According to r2SCAN, LuCuGa$_{3}$ (space group Cmcm) has a volume of 17 Å³/atom. At the r2SCAN level, Ti5Sb3 (space group I4/mcm) shows a formation energy of -0.5 eV atom⁻¹. According to r2SCAN, the (112) face of NdGaSi (space group I4$_{1}$md) has a surface energy per unit area of 1.0 J/m^2. At the r2SCAN+rVV10 level, Sr$_{2}$SnP$_{2}$ (space group Pnma) shows a net magnetization of 0.0 μB per atom. According to r2SCAN, Ni$_{2}$AsTe$_{2}$ (space group P6$_{3}$mc) has a crystal density of 7.29 g cm⁻³, an E$_{compound}$ − E$_{competing}$ phases of 44 meV per atom, an E$_{coh}$ per atom of 3.54 eV atom⁻¹ and an electronic DOS g(E$_{F}$) of 0.58 per eV per atom. At the r2SCAN level, SrAlB$_{3}$O$_{7}$ (space group Cmme) shows a theoretical minimum direct energy gap of 6.20 eV. According to r2SCAN+rVV10, SrPbF$_{4}$ (space group P4/nmm) has an E$_{ST}$ (hole) of 1.38 eV, a STH level depth of 2.97 eV and a hole polaron migration barrier of 0.41 eV. At the r2SCAN level, Mo$_{2}$GaC MAX phase (space group P6$_{3}$/mmc) shows a formation energy of -0.1 eV atom⁻¹. Experimentally, Bi2O2Se (I4/mmm) has a formation enthalpy of -437.7 kJ/mol (298 K, temperature dependence of measured decomposition pressure). According to PBEsol, Bi$_{2}$O$_{2}$Se (space group I4/mmm) has a formation energy of -1.0 eV atom⁻¹. At the r2SCAN level, Rh$_{7}$B$_{3}$ (space group P6$_{3}$mc) shows a bulk modulus K of 258 GPa. At the r2SCAN+rVV10 level, Ta$_{5}$Si$_{2}$Sb (space group I4/mcm) shows a formation energy of -0.5 eV atom⁻¹. Experiment gives VAu4 (I4/m) an ordered moment of 1 μB (for V, pulsed-field magnetization) and a saturation moment per atom of 0.2013 μB (pulsed-field magnetization). According to r2SCAN, VAu4 (space group I4/m) has a maximum atomic magnetic moment μ$_{max}$ of 2.39 μ_B, a saturation magnetic polarisation J$_{s}$ of 0.00 T, an absolute DOS spin polarization at E$_{F}$ of 0.0 % and a ferromagnetic stabilization energy relative to the lowest competing magnetic order of -98 meV per magnetic atom. According to effective-mass theory with HSE06 parameters and dopant level, +0.33%-strained Si with Al doping of 1 × 10¹⁵ cm⁻³ has a binding energy of 43.7 meV and an rms radius r$_{rms}$ of 2.50 nm. At the r2SCAN+U ΔSCF level, CaMgSiS$_{4}$ (space group Pnma) shows a Stokes shift ΔS of Eu²⁺ of 0.29 eV. According to VASP (PBEsol), a crystal of CuAlS$_{2}$ grown at anion share 1, copper share 0.5 and a temperature of 680 °C, with beryllium doping of 10^19.58 per cm³ has a base-10 logarithm of the hole concentration per cm³ of 20.49, a log₁₀ of the concentration of compensating charges in cm⁻³ of 16.71 and a supersaturation of the dopant of -0.198 eV. At the r2SCAN level, Pr2Co2Si2I (space group P21/m) shows a formation energy of -0.9 eV atom⁻¹. According to r2SCAN, AcCuS2 (space group P21/c) has a formation energy of -1.7 eV atom⁻¹. According to DD-r2SCANH with spin-orbit coupling, TlOCl (space group Pmmn) has an energy by which the lowest direct gap exceeds the band gap with the DD-r2SCANH functional of 0.41 eV. According to r2SCAN, cubic Na$_{2}$WO$_{4}$ has an ε$_{∞}$ (r2SCAN) of 2.73. According to r2SCAN, Ba$_{3}$Te$_{2}$O$_{9}$ (space group P6$_{3}$/mmc) has a formation energy of -2.2 eV atom⁻¹. At the r2SCAN+rVV10 level, LiGaSnO$_{4}$ (space group P4$_{1}$22) shows a volume of 11 Å³/atom. At the r2SCAN level, ReRh$_{2}$Ir$_{2}$ (space group P3m1) shows a crystal density of 18.28 g cm⁻³, an E$_{compound}$ − E$_{competing}$ phases of 68 meV per atom, an E$_{coh}$ per atom of 6.63 eV atom⁻¹ and an electronic DOS g(E$_{F}$) of 0.96 per eV per atom. According to ΔSCF with r2SCAN, hBN with C on B(-1,-1) B(-1,-2) N(-1,-2) N(0,0) at (+2, +2)% strain has a triplet energy relative to the ground state of 1.05 eV. At the VASP (PBEsol with hybrid band edges) level, Zn-doped GaAs (10^19.15 cm⁻³) grown at 800 °C with an anion share of 0.7 (remark: in holes, at the solubility limit) shows a base-10 logarithm of the doping limit per cm³ of 20.08. According to DD-RSH-CAM, K$_{2}$MgCl$_{4}$ (space group I4/mmm) has a theoretical energy gap of 8.7 eV. As measured, HfSiTe (P4/nmm) has a density of 8.47 g/cm³ (calculated from lattice parameters). According to PBE, HfSiTe (space group Cmcm) has a crystal density of 7.34 g cm⁻³, an E$_{compound}$ − E$_{competing}$ phases of -16 meV per atom, an E$_{coh}$ per atom of 5.17 eV atom⁻¹ and an electronic DOS g(E$_{F}$) of 0.23 per eV per atom. According to r2SCAN+rVV10, the (001) surface of CoIrCl6 (space group F222) (no spin) has a surface energy per unit area of 0.3 J/m^2. At the PBE level, the (130) face of Li$_{5}$Pt$_{2}$ (space group Cmmm) (remark: perhaps lowered by a distortion) shows a surface energy per unit area of 0.6 J/m^2. At the r2SCAN level, the (211) surface of Sc2NF3 (space group Pn-3m) shows an E$_{vac}$ − E$_{VBM}$ of 5.0 eV. According to r2SCAN, KNaLu$_{2}$O$_{4}$ (space group R$\bar{3}$m) has an E$_{b}$ (hydrogenic donor) of 45.89 meV, a hydrogenic donor radius of 11.7 angstrom and a total (electronic + ionic) dielectric constant ε$_{0}$ for screening of a point charge of 13.3. According to r2SCAN, TiPt$_{2}$Al$_{7}$ (space group I4/mmm) has a formation energy of -0.8 eV atom⁻¹. According to r2SCAN, Ba2CaTeO6 (space group Fm-3m) has a mean specific surface energy of the Wulff polyhedron of 1.22 J/m^2, a dominant facet family's share of the equilibrium crystal shape (ECS) area of 29 %, a flatness of the equilibrium crystal habit of 1, an elongation ratio of the Wulff shape of 1, an ECS sphericity of 0.97 and an energy of formation of a 5 nm nanocrystal of -2.489 eV atom⁻¹.